1. Ag<sub>5</sub>Ta in #189: DFT-HSE06 theoretical energy gap 0.00 eV
2. MoW<sub>2</sub>ZrC<sub>4</sub> in #12: PBEsol+DMFT theoretical energy gap 0.00 eV
3. WInLaO<sub>6</sub> in #149: DD-RSH-CAM theoretical energy gap 5.14 eV
4. WCl6 in R-3, at 4.5 GPa: r2SCAN+D3(BJ) theoretical energy gap 1.57 eV
5. HgPbSe<sub>2</sub> in #156: mTASK theoretical energy gap 1.24 eV
6. Li<sub>2</sub>MgSiS<sub>4</sub> in #121: DFT-r2SCAN theoretical energy gap 3.68 eV
7. W<sub>4</sub>Mn<sub>8</sub>TiTa<sub>3</sub> in #221: DFT-HSE06 theoretical energy gap 0.00 eV
8. In<sub>7</sub>P<sub>4</sub>As<sub>3</sub> in #160: GW (G₀W₀@r2SCAN) theoretical energy gap 0.70 eV
9. HgZn<sub>2</sub>Se<sub>2</sub>Te in #8: DFT-r2SCAN theoretical energy gap 0.71 eV
10. TaNaO<sub>2</sub> in #160: DFT-HSE06 theoretical energy gap 2.26 eV
11. CdLi<sub>2</sub>SiS<sub>2</sub>Se<sub>2</sub> in #9, +1.5% biaxial strain in the (001) plane: DFT-HSE06 theoretical energy gap 2.90 eV
12. PbAgNaSe<sub>2</sub> in #13: DFT-PBEsol theoretical energy gap 0.65 eV
13. Cu2ZnSiSe4 in Pmn21, -1% biaxial strain in the (010) plane: DFT (LDA) theoretical energy gap 0.59 eV; vs experiment: unstrained Cu2ZnSiSe4 (wurtz-stannite, Pmn21): band gap = 2.2 eV (indirect, E parallel to c, extrapolated to 0 K)
14. TlCuCs<sub>2</sub>F<sub>6</sub> in #225: DFT-HSE06 theoretical energy gap 1.45 eV
15. Al<sub>4</sub>Ga<sub>2</sub>AsSb<sub>5</sub> in #25: B3PW91 theoretical energy gap 1.59 eV
16. Al<sub>3</sub>Ru<sub>3</sub>TaTi in #25: SCAN theoretical energy gap 0.00 eV
17. Ga<sub>3</sub>Rh<sub>4</sub>Zr in #166, +1% biaxial strain in the (0001) plane: BEEF-vdW theoretical energy gap 0.00 eV
18. ScYO<sub>4</sub> in #8, +0.5% biaxial strain in the (001) plane: DD-r2SCANH theoretical energy gap 6.19 eV
19. ordered Sc<sub>0.25</sub>Ga<sub>0.25</sub>Al<sub>0.5</sub>N in #6, Pm order with 46% unlike pairs: DFT-PBEsol theoretical energy gap 3.17 eV
20. 1T-TaS<sub>2</sub>, -1.5% uniaxial strain along [11-20]: HSE06+D3(BJ) theoretical energy gap 0.00 eV
21. ordered In<sub>0.6</sub>Al<sub>0.4</sub>P in #12: DFT (LDA) theoretical energy gap 0.00 eV; vs experiment: In0.6Al0.4P (alloy, P63mc): band gap = 2.23 eV (nanostructure, 300 K, photoluminescence)
22. GaInMg<sub>5</sub>Ca in #15: DFT-PBEsol theoretical energy gap 0.00 eV
23. Cu2HgSiS2Te2 in Fmm2: DFT-HSE06 theoretical energy gap 0.81 eV
24. Ga<sub>2</sub>Np in #227: PBEsol+SOC theoretical energy gap 0.00 eV
25. SrTiAs₂O₈ in C2/c, monoclinic, lattice parameters set to SrTiP₂O₈ values: DFT-r2SCAN theoretical energy gap 3.19 eV
26. WTaO<sub>5</sub> in #15: HISS theoretical energy gap 0.00 eV
27. AuNa<sub>4</sub>H<sub>3</sub> in #69: r2SCAN50 theoretical energy gap 3.76 eV
28. AgBiS2 in R3m: DFT-HSE06 theoretical energy gap 2.15 eV; vs experiment: AgBiS2 (phase not stated): band gap = 0.9 eV (reflectivity)
29. InTi<sub>2</sub>Ge in #123: DFT-HSE06 theoretical energy gap 0.00 eV
30. orthorhombic benzene (C<sub>6</sub>H<sub>6</sub>), +0.75% biaxial strain in the (010) plane: rVV10 theoretical energy gap 4.20 eV; vs experiment: unstrained C6H6 (Pbca): optical gap = 4.7 eV (lowest singlet exciton)
31. PuB<sub>12</sub> in #225, +3% uniaxial strain along [001], other dimensions held: HSE12s theoretical energy gap 0.00 eV
32. ilmenite-type MgGeO3 in R-3, -1% uniaxial strain along [1-100]: DFT-r2SCAN theoretical energy gap 4.83 eV; vs experiment: unstrained MgGeO3 (Pbca): optical gap = 5.68 eV (polycrystal, 295 K, diffuse reflectance)